Simulation summary

Within r²SCAN, lanthanum scandate (space group R-3) (remark: without LO-TO splitting) is found to have a highest-frequency Γ mode without LO–TO splitting of 596 cm^-1.
Within r²SCAN, SnLa2PbO6 (space group R3) is found to have a C13 of 73.81 GPa, a C33 of 72.37 GPa, a C44 of 40.34 GPa, a Poisson's ratio νH in the Hill approximation of 0.334, a longitudinal sound velocity vl (polycrystalline) of 4.399 km/s and a polycrystalline shear wave velocity of 2.196 km/s.
AlB2-type VB2 (space group P6/mmm) was studied in r²SCAN, where its V/N equals 7.8 A^3/atom. Measurements on it find a volume of 7.93 Å³/atom (295 K, diffraction).
Within MS-PBEl, V3Te (space group Pm-3n) is found to have an electronic DOS in a window of about ±0.2 eV centered on the Fermi energy of 0.635 states/eV per atom.
AgPt2Ir (space group Pmmm) was studied in GGA-PBEsol, where its lowest optical phonon frequency at Γ (imaginary shown as negative) equals 95.88 cm^-1.
MgZrRuCu (space group P4mm) was studied in HSE, where its computed VBM–CBM gap equals 0.00 eV.
pyrite-type TiO2 (space group Pa-3) was studied in HSE, where its V/N equals 9.4 A^3/atom. In experiments on TiO2 (P42/mnm), the volume is 10.41 Å³/atom (diffraction).
Within LDA, CuAl3 (space group P21/m) is found to have a V/N of 14.4 A^3/atom.
Nb3Te2 (space group I4/mmm) (+1% biaxial strain parallel to (001)) was studied in r2SCAN+D3(BJ), where its lowest optical phonon frequency at Γ (imaginary shown as negative) equals 47.17 cm^-1.
Within PET-OMat-S (machine-learned potential), PdPtFeNb (space group I-4m2) is found to have a lowest optical phonon frequency at Γ (imaginary shown as negative) of 134.5 cm^-1.
Within optB88-vdW, Ag5Hf (space group P4/mmm) (-1% biaxial strain parallel to (001)) is found to have a computed VBM–CBM gap of 0.00 eV.
Pb2Pt3Ti3Si (space group P3m1) was studied in GGA-PBEsol (remark: without LO-TO splitting), where its highest-frequency Γ mode without LO–TO splitting equals 324 cm^-1.
In2GaB6 (space group R-3m) was studied in PET-OMat-S (machine-learned potential) (remark: without LO-TO splitting), where its highest-frequency Γ mode without LO–TO splitting equals 744 cm^-1.
Within GGA-PBEsol, Zn2Cu2Ca3P4 (space group P-3m1) (-1.5% [0001] uniaxial strain) is found to have a lowest optical phonon frequency at Γ (imaginary shown as negative) of 60.02 cm^-1.
Within r²SCAN, zinc pyroarsenate (space group C2/m) (at a pressure of 15 GPa) is found to have a lowest optical phonon frequency at Γ (imaginary shown as negative) of -124.1 cm^-1.
PdZrBa2O6 (space group Fm-3m) was studied in HSE (remark: doubtful), where its direction-averaged hole mass mh (harmonic mean) equals 2.926 mₑ.